{"compound": "rock-salt BrK", "method": "DFT (r2SCAN)", "εs": 4.8, "measured": "static permittivity = 4.9 (B1, 10^2 to 10^10 Hz)"}
{"compound": "gamma'-Bi2MoO6", "method": "r2SCAN+rVV10", "εs": 28.1}
{"compound": "fergusonite NbO4Sm", "method": "DFT (PBEsol)", "εs": 20.9, "measured": "static permittivity = 17.3 (polycrystal, 95.6% dense, Hakki-Coleman microwave resonator)"}
{"compound": "MgTe2O5", "space_group": "Pbcn", "method": "hybrid DFT (HSE06)", "εs": 14.2, "measured": "static permittivity = 10.5 (ceramic, at 5.3 GHz)"}
{"compound": "phenacite-type Li2MoO4", "method": "DFT (PBEsol)", "εs": 5.5, "measured": "static permittivity = 5.61 (ceramic, microwave, cold sintered, 95.7% dense)"}
{"compound": "calcite (CCaO3)", "method": "RPBE", "εs": 8.9, "measured": "static permittivity = 8 (calcite, typical rounded value, at MHz to GHz)"}
{"compound": "wolframite-type MnMoO4", "method": "PBE+D3", "remark": "D3 may have made this false", "εs": 27.4, "measured": "MnMoO4 (C2/m): static permittivity = 9.32 (polycrystal, 97% dense, microwave dielectric measurement)"}
{"compound": "fluorite-type Cl2Sr", "method": "r2SCAN+rVV10", "εs": 7.0, "measured": "static permittivity = 9.2 (fluorite, 298 K)"}
{"compound": "Y-211 (BaCuO5Y2)", "method": "r2SCAN+rVV10, with HSE06's ε∞", "εs": 16.7, "measured": "static permittivity = 8.3 (ceramic, microwave frequency, cold isostatically pressed)"}
{"compound": "monoclinic GaTe", "space_group": "C2/m", "method": "B3LYP", "remark": "it relaxed far from the starting structure", "εs": 6.8, "measured": "static permittivity = 9.66 (monoclinic, in the basal plane)"}
{"compound": "monoclinic double perovskite NbO6Sr2Y", "method": "r2SCAN+D3", "εs": 29.3, "measured": "static permittivity = 32 (ceramic, microwave frequency)"}
{"compound": "thortveitite-type Mn2P2O7", "space_group": "C2/m", "method": "hybrid DFT (HSE06)", "εs": 9.5, "measured": "static permittivity = 7.34 (ceramic, microwave frequency)"}
{"compound": "LiH", "space_group": "Fm-3m", "method": "RPBE", "εs": 15.5, "measured": "static permittivity = 13.2 (298 K, lithium-6 isotope)"}
{"compound": "CaO6V2", "space_group": "C2/m", "method": "PBE+D3", "εs": 12.6, "measured": "static permittivity = 10.2 (ceramic, microwave frequency)"}
{"compound": "NaBrO3", "space_group": "P213", "method": "revPBE+D3", "εs": 6.1, "measured": "static permittivity = 5.7 (298 K, unclamped, at 1 kHz)"}
{"compound": "β-Ga2O3", "space_group": "C2/m", "method": "HSEsol", "εs": 10.5, "measured": "static permittivity = 10 (β, monoclinic)"}
{"compound": "CdI2-type Br2Co", "method": "BLYP", "remark": "it relaxed far from the starting structure", "εs": 5.8}
{"compound": "Mg3(BO3)2", "space_group": "Pnnm", "method": "r2SCANh", "εs": 7.0, "measured": "static permittivity = 7.2 (ceramic, at 16 GHz)"}
{"compound": "Ba3O9Sb2Zn", "space_group": "P63/mmc", "method": "r2SCAN+rVV10", "εs": 18.4, "measured": "static permittivity = 13 (ceramic, at 7.7 GHz)"}
{"compound": "GdScO3", "space_group": "Pnma", "method": "B3LYP", "εs": 27.6, "measured": "static permittivity = 23.8 (capacitance at room temperature)"}
{"compound": "niter (KNO3)", "method": "HSEsol", "εs": 4.5, "measured": "static permittivity = 4.37 (powder, 293 K, radio-frequency dielectric measurement)"}
{"compound": "Ag6Mo10O33", "space_group": "P-1", "method": "r2SCAN+D3", "εs": 17.1, "measured": "static permittivity = 14 (ceramic, microwave frequency, sintered at 500 °C)"}
{"compound": "α-B3BiO6", "method": "PBE0", "εs": 7.9, "measured": "static permittivity = 13.8 (α, single crystal, 298 K, eps33 component, constant stress, impedance method)"}
{"compound": "orthorhombic GeS", "space_group": "Pnma", "method": "hybrid DFT (HSE06)", "εs": 15.5, "measured": "static permittivity = 25.1 (along c)"}